First-principles data

PtPd2NiSi4 in #6, biaxially strained by -2% in the (010) plane by SevenNet-0 (machine-learned potential) => volume 14 Å³/atom
Sn3GeTe3Se in R3m by DFT-PBE => calculated band gap 0.0 eV
GaAl3N4 in Pm by DFT-PBEsol => volume 11 Å³/atom
GeSiO4 in #3 by LAK (remark: doubtful: it includes the strain energy of another functional's geometry) => energy of formation -2.5 eV/atom
Y2TlGaO6 in #146 by MACE-MPA-0 (machine-learned potential) => shear modulus (Hill average) 48.15 GPa, Young's modulus (Hill average) 129.3 GPa, elastic constant C11 231.0 GPa, elastic constant C12 123.4 GPa, elastic constant C13 96.37 GPa, elastic constant C33 168.6 GPa
Co3NiCu3Ag in #187 by PET-OMat-S (machine-learned potential) => lowest optical phonon at the zone centre (negative if imaginary) 82.82 cm⁻¹
In3GaTe2Se2, sheet, +2% uniaxial strain in its plane, at right angles to a shortest lattice vector, other dimensions held by DFT (LDA) (remark: doubtful) => ionization energy 5.7 eV
MnFePt2Ni4 in #47 by PET-OMat-S (machine-learned potential) => bulk modulus 156 GPa
Pb2HfTiO6 in #99, biaxially strained by +1.6% in the (110) plane by DFT-PBE => calculated band gap 2.4 eV
CsMn2P2 in I4/mmm, +1.6% biaxial strain in the (001) plane by DFT (LDA) => volume 20 Å³/atom; vs experiment: unstrained CsMn2P2 (I4/mmm): volume 23.87 Å³/atom (diffraction)
Fe2Co2BC in #6, +1.5% [100] uniaxial strain by PET-OMat-S (machine-learned potential) => volume 10 Å³/atom
Mn2CoNi in #10 by DFT-PBEsol => volume 10 Å³/atom
Mg2ZnO3 in #71, biaxially strained by +2% in the (010) plane by HSE06@PBE => calculated band gap 4.3 eV
Mg2Pd3O8 in P63mc by LDA+U (remark: doubtful) => hole mass (harmonic mean over directions) 3.958 m_e
Ba2TiNbO6 in #123, biaxially strained by -2% in the (001) plane by optB88-vdW => volume 13 Å³/atom
CoNi6Cu in #123, -1.6% [001] uniaxial strain by DFT-PBEsol (remark: doubtful) => uniaxial stress, positive in tension -2.822 GPa